Computed values

formula & symmetry & case & method & remark & calculated band gap [eV] & experiment \\
\hline
rhombohedral BaTiO3 & R3m & -1% uniaxial strain along [0001] & GW (G0W0 from LDA) & - & 4.24 & unstrained BaTiO3 (perovskite, P4mm): band gap 3.22 eV \\
TaVS5 & I4mm & at 1.5 GPa & r2SCAN & - & 0.00 & - \\
triclinic SnGeSeS3 & P1 & - & r2SCANh & - & 2.81 & - \\
hexagonal MnNBr & P-6m2 & on the lattice of ReNBr & rVV10 & - & 0.00 & - \\
rhombohedral CuGaO2 (copper(I) gallium oxide) & R3m & - & PBEsol+D3 & - & 0.00 & CuGaO2 (phase not stated): optical gap 3.6 eV (direct absorption edge, at F and L points) \\
2H-WSe2 & P63/mmc & +1.2% biaxial strain in the (0001) plane & r2SCAN+rVV10 & - & 1.09 & unstrained WSe2 (2H, P63/mmc): band gap 1.3 eV (time-resolved ARPES) \\
cubic In3BP4 & P-43m & at 0.5 GPa & HSE06@PBE & - & 1.10 & - \\
hcp gold & P6_3/mmc & +1.6% biaxial strain in the (11-20) plane, other dimensions held & PBEsol+SOC & - & 0.00 & unstrained Au (phase not stated): band gap 0 eV (a metal, no gap) \\
rhombohedral ordered RuGe0.75Si0.25 & R3 & +2% biaxial strain in the (11-20) plane & HSE06 & doubtful: the step to a band edge, which was taken from another method's bands, may not hold here & 0.49 & - \\
Sr4AlVO8 & C2/m & - & PBE & - & 1.13 & - \\
rhombohedral Zr4CN3 & R-3m & +2.4% biaxial strain in the (0001) plane & PW91 & - & 0.00 & - \\
tetragonal Ge2SnMgO4 & P4mm & at 6 GPa & rVV10 & - & 1.38 & - \\
W2Mo2Se7Te & Cm & -0.75% biaxial strain in the (100) plane & GFN1-xTB (tight binding) & doubtful: it relaxed to a cell whose proportions differ from the given one's by over 8% & 1.03 & - \\
rhombohedral ScBiO3 & R3c & - & HSE03 & - & 4.04 & - \\
tetragonal TiCrC2 & P4/mmm & - & WC & doubtful & 0.00 & - \\
SnPbSi6 & P-42m & - & B3PW91 & - & 0.75 & - \\